r2SCAN run on Na4GaI5 [C2/m, no. 12] finished: formation energy = -1.36 eV/atom
PBEsol run on YPd2In [P63/mmc, no. 194], 9 GPa finished: lowest q = 0 optical phonon frequency ν_opt (minus sign if imaginary) = 66.14 cm⁻¹
HSE06 run on Nb4C3N [Cmmm, no. 65], in the unit cell of Hf4C3N finished: calculated band gap = 0.00 eV
r²SCANh run on Te [R-3, no. 148] finished: atomic volume = 38.2 Å^3/atom; vs lab value: Te (P3221): volume = 33.77 Å³/atom (diffraction)